{"formula": "TiZnGa", "sg": "P-6m2", "case": "neutral Ga-on-Ti antisite, 36-atom cell, from the pure elements", "xc": "r²SCAN", "ΔEf [eV]": 1.73}
{"formula": "Mo2S2SeTe", "sg": "C2/m", "xc": "MACE-MPA-0+D3(BJ) (machine-learned potential)", "remark": "without LO-TO splitting", "highest Γ-point phonon frequency [cm^-1]": 411}
{"formula": "intermetallic MnPtCuAl", "sg": "F-43m", "case": "(1 1 0)-oriented surface, 10.6 Å thin film", "xc": "vdW-DF-cx", "WF [eV]": 4.55}
{"formula": "intermetallic RuRh4", "sg": "I4/m", "case": "(0 0 1)-oriented surface, 3.8 Å thin film", "xc": "GGA-PBEsol", "WF [eV]": 5.28}
{"formula": "Pd5SnSe2", "case": "neutral Se-on-Sn antisite in a sheet, 32-atom cell", "xc": "MS-PBEl", "WF [eV]": 4.68}
{"formula": "scandium vanadium oxide ScVO3", "sg": "R-3", "case": "(10-11)-oriented surface, 8.5 Å thin film", "xc": "r²SCAN", "ionization potential (IP) [eV]": 3.44}
{"formula": "hexagonal magnesium boronitride", "case": "point defect Nb(Mg) (3-fold site), on 1 of 24 sublattice sites", "xc": "OFR2", "remark": "doubtful: the moment doesn't fit the electron count, so bands are partly filled on this k-mesh", "net μ_spin per cell [μ_B]": 2, "largest local magnetic moment (spin contribution) [μ_B]": 1.153}
{"formula": "calcium thallium bromide CaTl2Br4", "sg": "P-1", "case": "neutral point defect H(i), 35 atoms/cell", "xc": "HSE", "calculated largest gap near EF [eV]": 3.734, "calculated HOMO-LUMO gap [eV]": 0.128, "net μ_spin per cell [μ_B]": 1, "largest local magnetic moment (spin contribution) [μ_B]": 0.176}
{"formula": "Na2InBiI6", "sg": "R3", "case": "Si substituting for Bi, 1 in 4", "xc": "r²SCAN", "lattice parameter along the a axis [Å]": 7.986, "lattice parameter c [Å]": 22.13, "mean dopant–neighbour distance over the 6 closest atoms [Å]": 2.899, "relative change in mean atomic volume [%]": -3.114}
{"formula": "tetragonal bismuthyl chloride", "sg": "P4/nmm", "case": "2D form, 2-layer", "xc": "PBE0@PBE", "calculated Eg [eV]": 4.34, "experiment": "bulk BiOCl (matlockite (PbFCl type), P4/nmm): band gap = 3.46 eV (single crystal, indirect)"}
{"formula": "scandium zinc tin nitride Sc2ZnSnN4", "sg": "Pm", "case": "neutral point defect V(Sn), 32-atom cell, μi = μi(pure element)", "xc": "GGA-PBEsol", "ΔEf [eV]": 7.10}
{"formula": "cubic zirconium pyrovanadate", "sg": "Pa-3", "case": "point defect In(Zr), on 1 of 4 sublattice sites", "xc": "r²SCAN", "lattice parameter along the a axis [Å]": 8.935, "mean dopant–neighbour distance over the 6 closest atoms [Å]": 2.129, "relative change in mean atomic volume [%]": 0.700}
{"formula": "intermetallic Zr5Cu2Al", "sg": "I4/mmm", "case": "(1 0 0)-oriented surface, 8.6 Å thin film", "xc": "r²SCAN", "γ_surf [J m⁻²]": 1.69}
{"formula": "BeCd2SeTe2", "sg": "I-4m2", "case": "point defect B(Be), on 1 of 5 sublattice sites", "xc": "GGA-PBEsol", "calculated largest gap near EF [eV]": 0.750, "calculated HOMO-LUMO gap [eV]": 0.000}
{"formula": "Sc2C", "sg": "P-3m1", "case": "Na-for-Sc substitution, 1 of 18 replaced", "xc": "PET-MAD-S 1.6 (machine-learned potential)", "substitution energy E_sub [eV]": 2.23}
{"formula": "indium bismuth telluride In2BiTe", "sg": "Cmcm", "case": "(0 1 0)-oriented surface, 8.9 Å thin film", "xc": "PET-OMat-S (machine-learned potential)", "γ_surf [J m⁻²]": 0.26}
{"formula": "Y4GeBiSe2", "sg": "P2/m", "case": "point defect Pb(Bi), on 1 of 4 sublattice sites", "xc": "HISS", "near-Fermi-level density of states (DOS, window half-width ≈ 0.4 eV) [states/eV per atom]": 0.203}
{"formula": "hafnium niobium aluminum carbide HfNb7Al2C6", "sg": "P3m1", "xc": "WC", "near-Fermi-level density of states (DOS, window half-width ≈ 0.4 eV) [states/eV per atom]": 0.249}
{"formula": "IrRh", "sg": "Pmmn", "case": "(001) surface, 10.8 Å film", "xc": "HSE", "WF [eV]": 4.49}
{"formula": "ordered InSe0.75S0.25", "case": "2D form", "xc": "GGA-PBEsol", "remark": "doubtful", "ionization potential (IP) [eV]": 6.04}
{"formula": "intermetallic WPd3Cu2", "sg": "P4/mmm", "xc": "MACE-MPA-0 (machine-learned potential)", "GH [GPa]": 70.61, "aggregate Young's modulus Y (VRH) [GPa]": 185.6, "second-order elastic constant C11 [GPa]": 284.2, "second-order elastic constant C12 [GPa]": 109.8, "second-order elastic constant C13 [GPa]": 141.1, "second-order elastic constant C33 [GPa]": 176.7}
{"formula": "AuBiOSe", "sg": "P21", "case": "As substituting for Se (site 1 of 2), 1 in 8", "xc": "HSE", "calculated largest gap near EF [eV]": 0.484, "calculated HOMO-LUMO gap [eV]": 0.000}
{"formula": "intermetallic TaNi3", "case": "film, in (0001) orientation,, thickness ≈ 13 Å, Co substituted for the outermost Ni", "xc": "HSE12", "remark": "doubtful: the result may owe much to the strain of another method's geometry", "near-Fermi-level density of states (DOS, window half-width ≈ 0.2 eV) [states/eV per atom]": 0.228, "spin polarization near the Fermi level [%]": 6.43}
{"formula": "cubic germanium monotelluride", "xc": "r2SCAN+rVV10", "GH [GPa]": 48.26, "aggregate Young's modulus Y (VRH) [GPa]": 111.2, "second-order elastic constant C11 [GPa]": 169.7, "second-order elastic constant C12 [GPa]": -4.98, "second-order elastic constant C44 [GPa]": 31.72, "isotropic Poisson ratio (VRH)": 0.152, "experiment": "GeTe (R3m): shear modulus = 20 GPa (resonant ultrasound spectroscopy at room temperature), Young's modulus = 50.9 GPa (resonant ultrasound spectroscopy at room temperature), Poisson's ratio = 0.27 (resonant ultrasound spectroscopy at room temperature)"}
{"formula": "lanthanum nickel germanide LaNiGe3", "sg": "I4mm", "case": "point defect Si(Ge) (5-fold site), on 1 of 15 sublattice sites", "xc": "TM", "near-Fermi-level density of states (DOS, window half-width ≈ 0.4 eV) [states/eV per atom]": 0.278}
{"formula": "intermetallic Sc2ZnAl3", "sg": "R-3m", "case": "point defect Hf(Sc), on 1 of 8 sublattice sites", "xc": "GGA-PBEsol", "near-Fermi-level density of states (DOS, window half-width ≈ 0.4 eV) [states/eV per atom]": 0.662}
{"formula": "Sc5GeS5", "sg": "C2/m", "case": "(1 0 0)-oriented surface, 11.0 Å thin film", "xc": "r2SCAN+D3(BJ)-ATM", "WF [eV]": 3.61}
{"formula": "Hf2ZrIrAu2Al3", "sg": "Amm2", "xc": "WC", "near-Fermi-level density of states (DOS, window half-width ≈ 0.2 eV) [states/eV per atom]": 0.557}
{"formula": "lead iron bismuth oxide Pb2FeBiO6", "sg": "C2/m", "case": "(0 1 0)-oriented surface, 8.5 Å thin film", "xc": "LDA", "remark": "not the ground state", "largest local magnetic moment (spin contribution) [μ_B]": 3.787}
{"formula": "K2NiF4-type SRO214", "xc": "vdW-DF-cx", "near-Fermi-level density of states (DOS, window half-width ≈ 0.2 eV) [states/eV per atom]": 0.506}
{"formula": "intermetallic NiAg2Cu4", "sg": "I4mm", "case": "(1 0 0)-oriented surface, 4.1 Å thin film", "xc": "LDA", "remark": "doubtful: it includes the strain energy of another functional's geometry", "γ_surf [J m⁻²]": 2.19}
{"formula": "intermetallic CoNiCu4", "sg": "Cm", "xc": "r²SCAN", "E_f [eV per atom]": 0.10}